rev-vdW-DF2 run on InGa₃N₃Sb (P3m1), +2% equibiaxial strain in (0001) finished: volume = 16.5 Å³/atom
WC run on hcp Ru (P63/mmc) finished: volume = 13.5 Å³/atom; vs expt.: volume 13.55 Å³/atom (diffraction)
r2SCAN+rVV10 run on Mo2S2SeTe (P3m1) finished: volume = 20.5 Å³/atom
PET-OMat-S (machine-learned potential) run on WMoCo₆ (P6̄m2), at 2.5 gigapascals finished: volume = 11.4 Å³/atom
SevenNet-0 (machine-learned potential) run on Ta₆Mo (C2/m) finished: volume = 17.9 Å³/atom
GFN1-xTB (tight binding) run on rock-salt germanium carbide (Fm3̄m) finished: volume = 10.6 Å³/atom
PET-MAD-S 1.6+D3(BJ) (machine-learned potential) run on ScAgBr4 (P2/m), -2.4% uniaxial strain along [001] finished: volume = 27.9 Å³/atom
DFT-PBEsol run on Sc₅AlN₆ (C2/m) finished: volume = 10.7 Å³/atom